Computed values

When TiV2Co6Sn3 (Immm, #71) (under 8 GPa) is calculated with r²SCAN+rVV10, the computed band gap is 0.00 eV.

We ran DFT (PBEsol) on Ti3Sn (P4/mmm, #123) and found that its computed band gap is 0.00 eV.

We ran hybrid DFT (HSE06) on GaP2 (Pa-3, #205) and found that its computed band gap is 0.00 eV.

We ran hybrid DFT (HSE06) on NaTbO2 (I4_1/amd, #141) (biaxial ε_∥ = -1%, (001) plane) and found that its computed band gap is 4.46 eV.

We ran DFT-LDA on boron monoselenide (BSe) (P-3m1, #164) and found that its computed band gap is 1.85 eV.

When ordered ZnS0.5Se0.5 (P3m1, #156) (biaxial ε_∥ = -0.5%, (0001) plane) is calculated with WC, the computed band gap is 1.35 eV.

We ran DFT-LDA on BaCuAs2 (Cmcm, #63) (biaxial ε_∥ = -1.5%, (001) plane) and found that its computed band gap is 0.00 eV.

We ran DD-r²SCANH on Ra2LaSbO6 (R-3) (+1.5% uniaxial strain along [11-20], other dimensions held) and found that its computed band gap is 6.63 eV.

We ran DFT-LDA on magnesium monoxide (MgO) (biaxial ε_∥ = +3.6%, (110) plane) and found that its computed band gap is 4.26 eV. As measured, unstrained MgO (rock salt, Fm-3m) has a band gap of 7.7 eV.

When InAl2N3 (P3m1, #156) (under 4.5 GPa) is calculated with hybrid DFT (HSE06), the computed band gap is 2.39 eV.

We ran hybrid DFT (HSE06) on Cu10InSn (C2/m, #12) and found that its computed band gap is 0.00 eV.

When TaNiSi (F-43m, #216) (biaxial ε_∥ = +1%, (001) plane) is calculated with DFT (r2SCAN), the computed band gap is 0.00 eV.

When ordered Ga0.75Al0.25Sb (Amm2, #38) is calculated with GW (G0W0@HSE06), the computed band gap is 1.19 eV.

When ordered AlP0.5Sb0.5 (R3m, #160) ((0001) in-plane biaxial strain of +2.4%, no out-of-plane cell relaxation) is calculated with LAK, the computed band gap is 0.82 eV.

When Be3ZnSeTe3 (R3m, #160) is calculated with hybrid DFT (HSE06), the computed band gap is 2.28 eV.

When VCuZn6 (P4/mmm, #123) is calculated with DFT (PBEsol), the computed band gap is 0.00 eV.

When TiSnS2Te2 (C2) (on the lattice of WSnS2Te2) is calculated with DFT (PBEsol), the computed band gap is 0.00 eV.

We ran DD-PBE0 on ordered Mg0.25Cd0.75S (P-43m, #215) and found that its computed band gap is 2.97 eV.

We ran hybrid DFT (HSE06) on zinc-blende AlP (F-43m) (+2.4% uniaxial strain along [111]) and found that its computed band gap is 2.27 eV. In the lab, unstrained AlP (F-43m) shows a band gap of 2.45 eV (300 K, indirect).

We ran B3LYP on Al7P3As2Sb2 (R3m, #160) and found that its computed band gap is 1.46 eV.

We ran evGW@r²SCAN on Sc2BiSb5S12 (P1, #1) and found that its computed band gap is 2.88 eV.

We ran GW (G0W0@r²SCAN) on CsLaIn2Br6 (R3, #146) and found that its computed band gap is 5.33 eV.

We ran HSE06+D3(BJ) on SnS2 (R-3m) (+4.5% uniaxial strain along [1-100], other dimensions held) and found that its computed band gap is 1.87 eV. In the lab, unstrained SnS2 (P-3m1) shows a band gap of 2.29 eV (300 K, piezoreflectance).

We ran hybrid DFT (HSE06) on AlPOTeSe2 (P1, #1) and found that its computed band gap is 2.22 eV.

When HfZr3S8 (Pm) is calculated with GW (G0W0@HSE06), the computed band gap is 1.97 eV.

We ran vdW-DF-cx on TaNi2As2 (P-3m1, #164) (lattice parameters set to HfNi2As2 values) and found that its computed band gap is 0.00 eV.

We ran M11 on Mg2CdO3 (P-6m2, #187) (lattice parameters set to Mg2ZnO3 values) and found that its computed band gap is 8.50 eV.

We ran GW (G0W0@r²SCAN) on ordered W0.25Mo0.75S0.25Se1.75 (P3m1, #156) (under 3 GPa) and found that its computed band gap is 0.89 eV.

We ran DD-r²SCANH on Sc2AlF9 (P-3m1, #164) ((0001) in-plane biaxial strain of -2.4%, no out-of-plane cell relaxation) and found that its computed band gap is 13.62 eV.

When InBPSb (R3m, #160) (-0.5% uniaxial strain parallel to [0001]) is calculated with DFT-LDA, the computed band gap is 0.45 eV.

We ran hybrid DFT (HSE06) on MgZn7S6Se2 (P3m1) (on the lattice of CdZn7S6Se2) and found that its computed band gap is 2.66 eV.

When CdZrPbO5 (P-1, #2) is calculated with hybrid DFT (HSE06), the computed band gap is 2.66 eV.